Computed values

formula & space group & system & experiment & functional & remark & highest optical phonon frequency at Γ [1/cm] \\
\hline
Al2PSb & P-4m2 & +2.4% uniaxial strain along [100] & - & PET-OMat-S (machine-learned potential) & without LO-TO splitting & 370 \\
In$_{3}$P$_{2}$As & P3m1 & - & - & GFN1-xTB (tight binding) & without LO-TO splitting & 337 \\
w-BN & P6$_{3}$mc & biaxially strained by +2.4% in the (0001) plane & unstrained BN (hexagonal, AA' stacking, P63/mmc): highest zone-centre phonon = 1366 cm⁻¹ (Raman spectroscopy) & DFT-PBE & without LO-TO splitting & 1083 \\
SnSi$_{3}$ & Pmn2$_{1}$ & cell parameters taken from GeSi$_{3}$ & - & GFN1-xTB (tight binding) & without LO-TO splitting & 536 \\
cubic K3Bi & Fm-3m & +2% uniaxial strain along [110] & - & DFT-r2SCAN & without LO-TO splitting & 114 \\
Mg$_{3}$AsH$_{3}$ & Pm$\bar{3}$m & - & - & DFT-PBEsol & without LO-TO splitting & 601 \\
ZnCu$_{3}$O$_{4}$ & Pm$\bar{3}$m & - & - & SevenNet-l3i5 (machine-learned potential) & without LO-TO splitting & 459 \\
Ruddlesden-Popper SnBa$_{2}$O$_{4}$ & - & biaxially strained by -1.5% in the (001) plane & - & PET-OMat-S (machine-learned potential) & without LO-TO splitting & 609 \\
TaSiC$_{2}$ & R3m & - & - & MACE-MPA-0 (machine-learned potential) & without LO-TO splitting & 645 \\
Ru$_{3}$Lu$_{2}$Si$_{5}$ & Ibam & - & - & PET-OMat-S (machine-learned potential) & without LO-TO splitting & 457 \\
VGaRb$_{4}$F$_{12}$ & P$\bar{3}$m1 & under uniaxial strain of -1.5% in the [0001] direction & - & DFT-PBEsol & without LO-TO splitting & 685 \\
WO3 & P4/nmm & -3% biaxial strain in the (001) plane & - & SevenNet-0 (machine-learned potential) & without LO-TO splitting & 1105 \\
AuHg3 & Pm-3n & - & - & PET-OMat-S (machine-learned potential) & without LO-TO splitting & 134 \\
TiSiO$_{4}$ & F$\bar{4}$3m & ε$_{biax}$ = +1.5% in the (001) plane, all other strains zero & - & DFT-PBE & without LO-TO splitting & 1007 \\
2H-WSSe & - & ε$_{biax}$ = +2% in the (0001) plane, all other strains zero & WSSe (P3m1): highest zone-centre phonon = 422 cm⁻¹ (film, 1 layer, 10 K, Raman) & GFN1-xTB (tight binding) & doubtful: it relaxed to a cell whose proportions differ from the given one's by over 8%; without LO-TO splitting & 410 \\
HfN & P6$_{3}$/mmc & - & - & MACE-MPA-0 (machine-learned potential) & without LO-TO splitting & 578 \\